Simulation summary

With r2SCAN+D3(BJ)-ATM, we obtain for ordered SnSe1.5Te0.5 in No. 31 an average volume per atom of 28.1 Å3/atom.

Calculations on FePd3Au in No. 15 with MACE-MPA-0 (machine-learned potential) yield an average volume per atom of 15.4 Å3/atom.

Calculations on Ti3Sn in No. 221 with MACE-MPA-0 (machine-learned potential) yield an average volume per atom of 18.0 Å3/atom.

Calculations on Sc4Hf3ZrIr4Co4 in No. 215 with DFT-PBEsol yield an average volume per atom of 15.9 Å3/atom.

With r2SCAN+D3(BJ), we obtain for ordered Bi2Te0.5Se2.5 in No. 8 an average volume per atom of 30.4 Å3/atom.

With DFT (LDA), we obtain for Ca6Sb5P in P31m an average volume per atom of 28.9 Å3/atom.

With hybrid DFT (HSE06), we obtain for Ba2NiF6 in No. 164 an average volume per atom of 14.5 Å3/atom.

With DFT-PBEsol, we obtain for PtO2 in Pa-3 an average volume per atom of 9.9 Å3/atom.

Calculations on Li8O2BrCl3 in Amm2 with PBEsol+D3 yield an average volume per atom of 13.2 Å3/atom.

Calculations on ZrTi6SnSi3 in R3m with DFT (r2SCAN) yield an average volume per atom of 16.8 Å3/atom.

With SevenNet-l3i5 (machine-learned potential), we obtain for Bi2SSe2 in No. 62 an average volume per atom of 28.4 Å3/atom.

With DFT-PBEsol, we obtain for Na4MgSi2Se6 in No. 5 an average volume per atom of 23.3 Å3/atom.

Calculations on Ca2MgV2O8 in No. 166 with hybrid DFT (HSE06) yield an average volume per atom of 12.5 Å3/atom.

With mBEEF, we obtain for MoCo2Ni in No. 69 an average volume per atom of 11.2 Å3/atom.

With MEAM (force field), we obtain for MnCoFe3Ni3 in No. 107 an average volume per atom of 11.5 Å3/atom.

With hybrid DFT (HSE06), we obtain for CdAtCl in C2 an average volume per atom of 43.4 Å3/atom.

Calculations on Cs2TlH3F6 in No. 12 with DFT (r2SCAN) yield an average volume per atom of 21.8 Å3/atom.

With DFT-PBEsol, we obtain for RbMn5S8 in C2/m an average volume per atom of 16.2 Å3/atom.

With DFT-PBEsol, we obtain for Ba2SiS4 in No. 40 an average volume per atom of 27.4 Å3/atom.

With DFT-PBEsol, we obtain for Ga5AsNSb3 in Cm an average volume per atom of 23.1 Å3/atom.

Calculations on Ir3Pt2Ni in P-1 with DFT-PBEsol yield an average volume per atom of 13.8 Å3/atom.

With r2SCAN+rVV10, we obtain for GeO in Imm2 an average volume per atom of 19.8 Å3/atom.

Calculations on full-Heusler TiMn2Ge in No. 225 with SevenNet-l3i5 (machine-learned potential) yield an average volume per atom of 12.7 Å3/atom.

With PET-OMat-S (machine-learned potential), we obtain for La2Pd4InAl in No. 164 an average volume per atom of 21.8 Å3/atom.

With mBEEF, we obtain for ZrV2Mn in Immm an average volume per atom of 14.5 Å3/atom.

When TeSeO4 (P1) is measured, the volume is 15.14 Å³/atom (diffraction). With hybrid DFT (HSE06), we obtain for TeSeO4 in No. 46 an average volume per atom of 16.1 Å3/atom.

With DFT-PBEsol, we obtain for IrCoAl2 in No. 123 an average volume per atom of 12.4 Å3/atom.

Calculations on Pb4S3Te in Fmmm with DFT (r2SCAN) yield an average volume per atom of 28.7 Å3/atom.

With DFT-PBEsol, we obtain for Pd3RhNi4As2P2 in No. 107 an average volume per atom of 12.9 Å3/atom.

In experiments on CuO (C2/c), the volume is 10.13 Å³/atom (diffraction). With r2SCAN+D3(BJ), we obtain for CuO in No. 129 an average volume per atom of 11.4 Å3/atom.

Calculations on NiCu2Si in No. 119 with r2SCAN+rVV10 yield an average volume per atom of 11.0 Å3/atom.

With DFT-PBEsol, we obtain for CeRuSi3 in No. 107 an average volume per atom of 17.0 Å3/atom.